DFT results

1. low-density a-InGaZnO4 (ρ = 5.53 g/cm³), Zn atom (neighbours O at 2.00, 2.05, 2.12, 2.19 and 2.33 Å; H at 1.67 Å; nearest metal Ga at 2.82 Å; 1.67 Å from the defect) at interstitial H (charge -1; as H on metal; nearest metals Zn at 1.7 Å, Ga at 1.8 Å, Zn at 2.2 Å, Ga at 2.9 Å and Ga at 3.1 Å): r²SCAN (remark: not checked against measurements; a learned potential made the glass; usually not the lowest form at this charge; without the cell's charged background, about 0.2 eV higher per unit of positive charge; with the core hole its sign may differ) ΔEB(Zn 1s, initial state) with respect to the pristine-film Zn average -0.28 eV, initial-state Zn 1s core-level binding energy shift relative to the same atom in the defect-free structure -0.32 eV
2. beta-silicon nitride, Pb incorporated on the Si sublattice, charge 0, atom: N with 2 Si at 1.69 Å and 1 Pb at 2.04 Å, 2.0 Å from the defect: HSE06 ΔSCF on r2SCAN geometries (remark: such values missed their lab check) N 1s XPS chemical shift vs. the equivalent site in the defect-free crystal -0.43 eV, ΔEB(N 1s) relative to the perfect-crystal N site average -0.33 eV
3. (2×1)-reconstructed Ge(100) surface with each dimer atom capped by a single Cl, etch step (*Ge)2(*GeCl)GeCl + NH3(g) → (*Ge)2(*GeCl)Ge(NH2) + HCl(g) (NH3 replacing Cl), periodic slab with a lateral area of 1.28 nm²: RPBE//r2SCAN+rVV10 (remark: not checked against measurements) initial-state adsorption energy Ead (negative for binding) 0.38 eV, ΔE_rxn with reactants and products at infinite separation 0.58 eV, adsorbed product complex energy with respect to the isolated reactants 0.63 eV, desorption energy of the gas-phase product -0.05 eV
4. bare Pt(111), reaction Hf(NMe2)4 → C8H23HfN4* + H* (by C-H scission; Hf(NMe2)4 = tetrakis(dimethylamido)hafnium), 1.07 nm² cell, gas at 10 Pa: transition-state theory on rev-vdW-DF2//r2SCAN+rVV10 (remark: this method missed its lab check on sticking probabilities; assumes that the H is carried off; its electronic state is in doubt) log10 of the net rate per site in s⁻¹ at 150 °C, ignoring competing reactions 4.1, log10 of the net rate per site in s⁻¹ at 250 °C, ignoring competing reactions 4.1, log10 of the net rate per site in s⁻¹ at 350 °C, ignoring competing reactions 4.0, log10 of the net rate per site in s⁻¹ at 450 °C, ignoring competing reactions 4.0
5. OH-terminated amorphous SiO2 (4.1 OH nm⁻²), band of the Si-O stretch of OH bonded to Si (mixed with the motion of the slab's own bonds; 3 modes per cell) at the reacting site before the step O-H* + SiH3(NiPr2) → O-SiH3* + HNiPr2, lateral cell size 1.5 nm²: GGA-PBEsol (remark: not checked against measurements; one small patch, and a learned potential made the glass; rough, from few k-points) in-plane infrared intensity Ix + Iy per cell 300 km/mol
6. W(CO)6 on 2×1-reconstructed Si0.5Ge0.5(100) with both atoms of each dimer capped by one H, 0.82 intact molecules per nm²: r2SCAN+rVV10 (remark: one random arrangement of the alloy) distortion energy of the surface on adsorption 0.00 eV, deformation energy of the adsorbate 0.01 eV, interaction energy of adsorbate and substrate frozen in their adsorbed geometries -0.45 eV, adsorption energy contribution from nonlocal vdW correlation -0.36 eV
7. AlBrCl3* → AlBrCl2* + Cl* on the Al-terminated Al3Ta(110) surface: optB88-vdW//rev-vdW-DF2 (remark: the same calculation in rev-vdW-DF2 missed its lab check) Ea from the adsorbed reactant 0.03 eV
8. Ta3Br7 in Cmce: rev-vdW-DF2 volume 28 A^3/atom; vs expt.: volume = 26.80 Å³/atom (diffraction)
9. SiCl4 on aminated monoclinic HfO2(001) bearing 3.8 nm⁻² bridging NH2 and 3.8 nm⁻² bridging OH, 0.95 intact molecules per nm²: rev-vdW-DF2//r2SCAN+rVV10 (remark: not checked against measurements; the surface is metastable, as it has a lower form) Ead (negative values indicate attraction to the surface) -1.05 eV
10. Ir monomer on Ir(111): transition-state theory on PBEsol with r2SCAN+rVV10's prefactor (remark: the same calculation in r2SCAN+rVV10 missed its lab check on barriers) k_hop per path along the easiest direction (T = 25 °C) 430000 s⁻¹, k_hop per path along the easiest direction (T = 100 °C) 9.8e+06 s⁻¹, k_hop per path along the easiest direction (T = 250 °C) 3.4e+08 s⁻¹, k_hop per path along the easiest direction (T = 400 °C) 2.5e+09 s⁻¹
11. CF4 adsorbed on the Rh(211) surface: RPBE//rev-vdW-DF2 (remark: the same calculation in rev-vdW-DF2 missed its lab check) adsorption energy, with more negative values meaning stronger binding 0.09 eV, ΔEf (vs. HF(g), CH4(g), H2(g)) 3.06 eV
12. gaseous Zr(NMe2)(OH), name: (dimethylamido)(hydroxo)zirconium: B2GP-PLYP-D3(BJ)//ωB97X-D3(BJ) (remark: not checked against measurements; spin-contaminated) anion vertical electron detachment energy (VEDE) 0.52 eV